First-principles data

According to DFT (PBE), ordered GaSb0.75P0.25 (P-43m) has a formation energy of -0.18 eV atom⁻¹.
According to DFT-LDA, Ge2Fe2O5 (P-3m1) has a magnetization M of 0.78 Bohr magnetons per atom.
According to SCAN, B1 aluminium nitride has a total energy per atom referenced to the wurtzite (B4) structure of 162.1 meV atom⁻¹.
According to DFT (PBEsol), NbV3O8 (Cmmm) (+1.12% [001]/[010] shear strain) has a nearest-neighbor distance averaged over all atoms of 1.931 Å, a shortest V–neighbor distance in the first coordination shell of 1.900 Å and a longest V bond length in the first coordination shell of 1.968 Å.
According to MS2, Fe6PtCo (P4/mmm) has a DOS near E_F (about ±0.2 eV) of 0.441 states/eV per atom, a spin polarization near E_F of -29.23 % and a highest spin moment of any atom of 2.843 μB.
At the DFT-LDA level, ordered Ge0.75Si0.25O2 (C2) (+1.6% (010) biaxial strain) shows an average electron effective mass of 0.52 mₑ.
At the DFT (r2SCAN) level, Hf3Ti2Ga3 (P63/mcm) (+2.4% biaxial strain in the (0001) plane) (remark: doubtful: the average over energy may be far from the value at the Fermi level itself, and can even change the other way) shows a DOS near E_F (about ±0.4 eV) of 0.853 states/eV per atom.
At the DFT (PBE) level, TbNi2Sn2 (P4/nmm) shows a mean atomic volume of 19.5 Å3/atom.
At the DFT (PBE) level, ordered Ge0.25Si0.75C (P3m1) (+1.5% (0001) biaxial strain) shows an average high-frequency dielectric constant of 7.354.
At the DFT (PBEsol) level, ordered Hg0.625Zn0.375S0.125Se0.875 (R3m) shows a ρ of 7.116 g/cm³, a nearest-neighbor distance averaged over all atoms of 2.531 Å, a length of lattice vector a of 4.174 Å, a length of lattice vector c of 82.77 Å and a ⟨d_NN⟩ (Hg site, 4-fold coordination) of 2.614 Å.
According to DFT (PBEsol), PdZnAl (F-43m) has a lowest Γ-point phonon frequency excluding acoustic modes (imaginary reported as negative) of 182.6 cm⁻¹.
According to DFT (PBE), indium metal (Fm-3m) has a length of lattice vector a of 4.764 Å, a ρ of 7.052 g/cm³ and a nearest-neighbor distance averaged over all atoms of 3.369 Å. Experiment gives In (distorted ccp, I4/mmm) a density of 7.31 g/cm³.
According to r2SCAN+rVV10, LiTi3S6 (P-3m1) has a DOS near E_F (about ±0.2 eV) of 0.341 states/eV per atom.
According to DFT (r2SCAN), ordered Sr0.5Ca0.5Pt5 (P6/mmm) has a DOS near E_F (about ±0.4 eV) of 0.639 states/eV per atom.
According to DFT-LDA, orthorhombic lanthanum scandium oxide has a mean atomic volume of 12.8 Å3/atom. In experiments on it, the volume is 13.31 Å³/atom (diffraction).
At the PBE+D3(BJ) level, LiIn (P4/mmm) shows a mean atomic volume of 18.4 Å3/atom. In experiments on LiIn (Fd-3m), the volume is 19.53 Å³/atom (diffraction).
At the PET-OMat-S (machine-learned potential) level, Ba2VNiO6 (P4/mmm) shows a lowest Γ-point phonon frequency excluding acoustic modes (imaginary reported as negative) of -390.5 cm⁻¹.
At the DFT (PBEsol) level, ordered ZrTa0.5Nb0.5N2 (P-6m2) shows a mean atomic volume of 11.0 Å3/atom.
According to PBE0@PBE, a freestanding sheet of ordered In0.5Ga0.5Se (in the unit cell of InGaS2) (remark: doubtful) has an EA of 2.97 eV.
At the GW (G0W0@PBE) level, ordered Hf0.5Zr0.5O2 (P21) shows a calculated E_gap of 5.29 eV.
According to optB88-vdW, B2 YZn (remark: without LO-TO splitting) has a highest Γ-point phonon frequency of 137 cm⁻¹.
At the DFT (PBE) level, wurtzite zinc monoselenide (P63mc) (+1.5% (0001) biaxial strain, out-of-plane dimension fixed) shows an average electron effective mass of 0.09 mₑ. In the lab, unstrained ZnSe (F-43m) shows an electron mass of 0.16 m_e (zone-centre band edge, estimated for 0 K).
At the DFT (PBE) level, GaSiTaO6 (P42nm) (external pressure of 7.5 GPa) shows a length of lattice vector a of 4.495 Å, a length of lattice vector c of 8.722 Å, a ρ of 7.062 g/cm³ and a nearest-neighbor distance averaged over all atoms of 1.829 Å.
At the LDA (VWN) level, aluminium (Fm-3m) shows a DOS near E_F (about ±0.2 eV) of 0.398 states/eV per atom and a ⟨v_F⟩ of 15.23 10⁵ m/s.